Calculated properties

- β-trisilicon tetranitride(0001), 7.3 Å film: PW91 calculated direct band gap 1.836 eV [lab value: bulk Si3N4 (Fd-3m): band gap 4.85 eV (powder, soft X-ray emission and absorption)]
- thallium monoiodide (Cmcm, orthorhombic): HSE06@PBE calculated direct band gap 2.534 eV [lab value: band gap 2.79 eV]
- BiSbSe2Te (P2/m, monoclinic), two-dimensional structure, 2 layers: HSE06@PBE calculated direct band gap 0.933 eV [lab value: bulk BiSbSe2Te (tetradymite solid solution, R-3m): band gap 0.3 eV (77 K, scanning tunneling spectroscopy)]
- Ba2Si (Fm-3m), (111) surface, 13.9 Å film: PBEsol calculated direct band gap 0.244 eV
- InAs, (110) film, about 9 Å thick: LDA calculated direct band gap 0.662 eV
- alpha-gallium sesquioxide(0001) (R-3c, rhombohedral), 6.8 Å film: PBE0@PBE calculated direct band gap 5.296 eV [lab value: bulk Ga2O3 (α (corundum), R-3c): smallest direct gap 5.3 eV]
- hafnium(IV) oxide(100) (Pca21, orthorhombic), 10.4 Å film: HSE06@PBE calculated direct band gap 5.998 eV [lab value: bulk HfO2 (phase not stated): smallest direct gap 5.9 eV]
- CuPt-ordered GaP0.5As0.5(11-20) (R3m, rhombohedral), 3.9 Å film: HSE06@PBE calculated direct band gap 2.627 eV [lab value: GaP0.5As0.5 (alloy, F-43m): smallest direct gap 2.04 eV (polycrystal, 1e+17 carriers per cm³, 300 K, electroreflectance)]
- cubic KSF(110), 11.7 Å film: HSE06@PBE calculated direct band gap 8.855 eV [lab value: bulk K2SiF6 (Fm-3m): optical gap 9.6 eV (powder, 7.3 K, exciton peak in synchrotron VUV luminescence excitation spectrum)]
- MgPbO3 (R3c), (11-20) surface, 10.8 Å film: rev-vdW-DF2 calculated direct band gap 0.861 eV
- ordered Mg0.8Zn0.2O(001) (Immm, orthorhombic), 22.6 Å film: HSE06@PBE calculated direct band gap 3.446 eV
- t-tellurium(0001), 6.0 Å film: HSE06@PBE calculated direct band gap 1.183 eV [lab value: bulk Te (P3121): band gap 0.33 eV (298 K)]
- zircon-type LuVO4 (I41/amd), (110) surface, 5.0 Å film: r2SCAN calculated direct band gap 3.438 eV [lab value: bulk LuVO4 (I41/amd): band gap 3.8 eV (single crystal)]
- Al3BAs4(11-20) (R3m, rhombohedral), 5.8 Å film: HSE06 calculated direct band gap 0.503 eV
- SiSn (P63mc), (10-10) surface, 11.1 Å film, hydrogen-capped: PBE calculated direct band gap 0.851 eV
- Al4N3F3 (C2), (100) surface, 8.1 Å film: PBE0@PBE calculated direct band gap 3.595 eV